| Compound | Symmetry | System | Method | Result | experiment |
|---|---|---|---|---|---|
| Cu2 Mg1 O8 P2 | P1, triclinic | - | GGA-PBEsol | computed largest energy gap near the Fermi level 2.810 eV; computed HOMO-LUMO energy gap ΔEHL 0.311 eV | - |
| Al1 In7 N8 | P3m1, trigonal | neutral O interstitial (O_{i}), 48-atom supercell | B3PW91 | computed largest energy gap near the Fermi level 1.361 eV; computed HOMO-LUMO energy gap ΔEHL 1.361 eV | - |
| Ba2MgMoO6 | Fm-3m | Zn substituting for Mg, 1 in 4 | GGA-PBEsol | computed largest energy gap near the Fermi level 2.117 eV; computed HOMO-LUMO energy gap ΔEHL 2.117 eV | undoped Ba2MgMoO6 (Fm-3m): band gap = 2.7 eV (powder, diffuse reflectance) |
| red lead (Pb3O4) | - | - | Hartree-Fock | computed largest energy gap near the Fermi level 8.626 eV; computed HOMO-LUMO energy gap ΔEHL 8.626 eV | band gap = 2.1 eV (n-type) |
| rhombohedral CdSnO3 | - | Ta dopant on a Cd site (Ta_{Cd}), substitution level 1/8 | HSE | computed largest energy gap near the Fermi level 1.486 eV; computed HOMO-LUMO energy gap ΔEHL 0.000 eV | undoped CdSnO3 (ilmenite, R-3): band gap = 3.07 eV |
| Cd3 Mg2 Se6 Zn1 | Cm, monoclinic | neutral Mg vacancy defect (v_{Mg}) (site 1 of 2), 36-atom supercell | r2SCAN0 | computed largest energy gap near the Fermi level 2.036 eV; maximum spin magnetic moment on a single atom 0.372 μB | - |
| Rb2ZrBr6 | I4/m | neutral Br vacancy (5-fold site), 36-atom cell | HISS | computed largest energy gap near the Fermi level 3.021 eV; M_tot per cell 1 μB; maximum spin magnetic moment on a single atom 0.625 μB | - |
| K2PbSeTe | P21/m | neutral Te-on-Se antisite, 40-atom cell | AK13 | computed largest energy gap near the Fermi level 1.691 eV; computed HOMO-LUMO energy gap ΔEHL 1.691 eV | - |